formula  symmetry  case  method  result  experiment
MoTaCN  P4/mmm  -  PBEsol  formation energy -0.49 eV per atom  -
L1₁-ordered PtCu  -  at a pressure of 6 GPa  PBEsol  density of states within about 0.2 eV of the Fermi level 0.407 states/eV per atom; mean Fermi velocity 7.642 10⁵ m/s  -
GaAlSb2  P-4m2  +2.4% biaxial strain in the (001) plane  PBE+D3  calculated smallest direct gap 0.162 eV  -
TiSiC$_{2}$  P$\bar{4}$m2  in the GeSiC$_{2}$ lattice  LDA  calculated smallest direct gap 0.424 eV  -
HfSiC2  P-4m2  +1% biaxial strain in the (001) plane  PBEsol  volume 13.1 Å³ per atom  -
ScGaAlN$_{3}$  I4mm  -  SCAN  volume 9.8 Å³ per atom  -
Sc4NiPd3Sb4  P-43m  -  PBEsol  formation energy -1.04 eV per atom  -
hexagonal close-packed Re  -  biaxially strained by +3% in the (10$\bar{1}$0) plane  PBE  volume 15.5 Å³ per atom  unstrained Re (P63/mmc): volume = 14.71 Å³/atom (diffraction)